Computed values

Calculations on Sb4Ta2O11 (P-1) (-1.5% biaxial strain in the (001) plane) with r2SCAN meta-GGA yield a lattice constant a of 6.563 Å, a lattice constant b of 7.441 Å, a lattice constant c of 10.16 Å, a density of 6.975 g/cm³, a mean distance to the nearest neighbour of 1.978 Å and a shortest distance from Sb to its first shell of neighbours of 1.984 Å.
With r2SCAN meta-GGA, we obtain for monoclinic Sr₁₂Si₃GeO₄ (#6) (+1.5% uniaxial strain along [001]) a lattice constant a of 7.103 Å, a lattice constant b of 10.09 Å, a lattice constant c of 7.263 Å, a density of 4.057 g/cm³, a mean distance to the nearest neighbour of 2.692 Å and a shortest distance from Sr to its first shell of neighbours of 2.560 Å.
Calculations on ramsdellite TiO2 (Pnma) (-2.4% uniaxial strain along [001]) with HSE06 hybrid DFT yield a lattice constant a of 9.529 Å, a lattice constant b of 2.958 Å, a lattice constant c of 4.776 Å, a density of 3.941 g/cm³, a mean distance to the nearest neighbour of 1.883 Å and a shortest distance from Ti to its first shell of neighbours of 1.874 Å. In experiments on TiO2 (Pnma), a = 9.459, b = 2.958, c = 4.902 Å (diffraction, on the paper's own axes). In experiments on unstrained TiO2 (TiO2-R (ramsdellite), Pnma), the density is 3.87 g/cm³.
Calculations on rhombohedral Rh₂Pt₃Cu₂ (#160) (at 4 GPa) with r2SCAN meta-GGA yield a lattice constant a of 2.706 Å, a lattice constant c of 45.51 Å, a density of 15.85 g/cm³, a mean distance to the nearest neighbour of 2.610 Å, a shortest distance from Rh to its first shell of neighbours of 2.585 Å and a longest distance from Rh to its first shell of neighbours of 2.732 Å.
Calculations on tetragonal ZrNb₂Mn (#123) (+1.5% uniaxial strain along [110]) with r2SCAN meta-GGA yield a lattice constant a of 3.091 Å, a lattice constant c of 7.274 Å, a density of 7.935 g/cm³, a mean distance to the nearest neighbour of 2.727 Å, a shortest distance from Nb to its first shell of neighbours of 2.621 Å and a longest distance from Nb to its first shell of neighbours of 3.091 Å.
Calculations on Sc4In2GaN7 (I4mm) with r2SCAN meta-GGA yield a lattice constant a of 3.208 Å, a lattice constant c of 31.56 Å, a density of 5.903 g/cm³, a mean distance to the nearest neighbour of 2.191 Å, a shortest distance from Ga to its first shell of neighbours of 2.099 Å and a longest distance from Ga to its first shell of neighbours of 2.268 Å.
With r2SCAN meta-GGA, we obtain for orthorhombic Ni₅SnAs₂ (#71) a lattice constant a of 3.702 Å, a lattice constant b of 5.187 Å, a lattice constant c of 11.18 Å, a density of 8.699 g/cm³ and a mean distance to the nearest neighbour of 2.357 Å.
With r2SCAN meta-GGA, we obtain for orthorhombic W₂Mo₃Ni (#47) a lattice constant a of 2.587 Å, a lattice constant b of 4.141 Å, a lattice constant c of 8.504 Å, a density of 13.02 g/cm³ and a mean distance to the nearest neighbour of 2.587 Å.
With r2SCAN meta-GGA, we obtain for tetragonal Ba₂Au₃Sn₄As (#115) a lattice constant a of 4.969 Å, a lattice constant c of 10.81 Å, a density of 8.803 g/cm³ and a mean distance to the nearest neighbour of 2.941 Å.
With DFT (PBEsol), we obtain for tetragonal SmMnSi (#129) a lattice constant a of 3.915 Å, a lattice constant c of 7.193 Å, a density of 7.030 g/cm³ and a mean distance to the nearest neighbour of 2.578 Å. As measured, it has a = 4.044, c = 7.159 Å (polycrystal, powder X-ray diffraction).
Calculations on trigonal VSn₄S₄Se₆ (#156) with rev-vdW-DF2 yield a lattice constant a of 3.741 Å, a lattice constant c of 29.46 Å, a density of 5.246 g/cm³ and a mean distance to the nearest neighbour of 2.636 Å.
Calculations on GaIn4AsSb4 (R3m) (+1% uniaxial strain along [0001]) with r2SCAN meta-GGA yield a lattice constant a of 4.515 Å, a lattice constant c of 56.01 Å, a density of 5.497 g/cm³, a mean distance to the nearest neighbour of 2.751 Å, a shortest distance from In to its first shell of neighbours of 2.661 Å and a longest distance from In to its first shell of neighbours of 2.843 Å.
With DFT (PBEsol), we obtain for orthorhombic BaMn₂NP (#63) (at 10 GPa) (remark: not the ground state) a lattice constant a of 4.010 Å, a lattice constant b of 10.40 Å, a lattice constant c of 6.503 Å, a density of 7.157 g/cm³, a mean distance to the nearest neighbour of 2.063 Å and a shortest distance from N to its first shell of neighbours of 1.784 Å.
With r2SCAN meta-GGA, we obtain for tetragonal LuB₂C₂ (#127) a lattice constant a of 5.307 Å, a lattice constant c of 3.453 Å, a density of 7.535 g/cm³, a mean distance to the nearest neighbour of 1.736 Å, a shortest distance from Lu to its first shell of neighbours of 2.632 Å and a longest distance from Lu to its first shell of neighbours of 2.690 Å. In experiments on LuB2C2 (P4/mbm), a = 5.321, c = 3.447 Å (diffraction).
With r2SCAN meta-GGA, we obtain for trigonal Ni₂Au₃CuSn₆ (#163) (at 4 GPa) a lattice constant a of 7.103 Å, a lattice constant c of 10.54 Å, a density of 10.71 g/cm³, a mean distance to the nearest neighbour of 2.601 Å, a shortest distance from Sn to its first shell of neighbours of 2.597 Å and a longest distance from Sn to its first shell of neighbours of 2.828 Å.
Calculations on monoclinic CuInBr₄ (#12) with r2SCAN+D3(BJ) yield a lattice constant a of 12.65 Å, a lattice constant b of 3.879 Å, a lattice constant c of 6.637 Å, a density of 5.157 g/cm³, a mean distance to the nearest neighbour of 2.655 Å and a β of the conventional cell of 100.2 °.
Calculations on orthorhombic Cu₂ZnSnS₄ (#40) with r2SCAN meta-GGA yield a lattice constant a of 7.682 Å, a lattice constant b of 7.719 Å, a lattice constant c of 10.79 Å, a density of 4.564 g/cm³ and a mean distance to the nearest neighbour of 2.303 Å. Experimentally, Cu2ZnSnS4 (tetragonal, I-4) has a density of 4.49 g/cm³ (directly measured density).
Calculations on orthorhombic Ga₃AlPAs₃ (#25) (+3% uniaxial strain along [100]) with HSE06 hybrid DFT yield a lattice constant a of 4.094 Å, a lattice constant b of 7.948 Å, a lattice constant c of 5.548 Å, a density of 4.525 g/cm³, a mean distance to the nearest neighbour of 2.422 Å and a shortest distance from Ga to its first shell of neighbours of 2.384 Å.
With HSE06+D3, we obtain for cyclohexasulfur (S) (at 1.5 GPa) a lattice constant a of 10.57 Å, a lattice constant c of 4.160 Å, a density of 2.382 g/cm³, a mean distance to the nearest neighbour of 2.041 Å, a shortest distance from S to its first shell of neighbours of 2.041 Å and a longest distance from S to its first shell of neighbours of 2.041 Å. When S (R-3) at ambient pressure is measured, a = 10.818, c = 4.28 Å. When S (epsilon rhombohedral (S6 rings), R-3) at ambient pressure is measured, the density is 2.14 g/cm³.
Calculations on monoclinic MgIn₂Se₂Te₂ (#5) with HSE06 hybrid DFT yield a lattice constant a of 8.575 Å, a lattice constant b of 12.02 Å, a lattice constant c of 6.114 Å, a density of 4.846 g/cm³, a mean distance to the nearest neighbour of 2.661 Å and a β of the conventional cell of 133.5 °.
Calculations on MnBAsO (Pmc21) (at 12 GPa) with DFT (PBEsol) yield a lattice constant a of 2.729 Å, a lattice constant b of 8.001 Å, a lattice constant c of 4.197 Å, a density of 5.678 g/cm³, a mean distance to the nearest neighbour of 1.814 Å and a shortest distance from B to its first shell of neighbours of 1.370 Å.
With HSE06 hybrid DFT, we obtain for MgAg2ZrSe4 (I-4) (+3.6% biaxial strain in the (001) plane) a lattice constant a of 6.316 Å, a lattice constant c of 11.28 Å, a density of 4.778 g/cm³, a mean distance to the nearest neighbour of 2.594 Å, a shortest distance from Zr to its first shell of neighbours of 2.545 Å and a longest distance from Zr to its first shell of neighbours of 2.545 Å.
With DFT (PBEsol), we obtain for monoclinic YTaN₂O (#14) a lattice constant a of 5.585 Å, a lattice constant b of 5.592 Å, a lattice constant c of 7.858 Å, a density of 8.494 g/cm³, a mean distance to the nearest neighbour of 2.073 Å and a β of the conventional cell of 90.06 °.
With HSE06+D3, we obtain for monoclinic TeAsI (#11) (+2.4% biaxial strain in the (100) plane) a lattice constant a of 6.825 Å, a lattice constant b of 4.128 Å, a lattice constant c of 7.214 Å, a density of 5.385 g/cm³, a mean distance to the nearest neighbour of 2.794 Å and a shortest distance from As to its first shell of neighbours of 2.677 Å.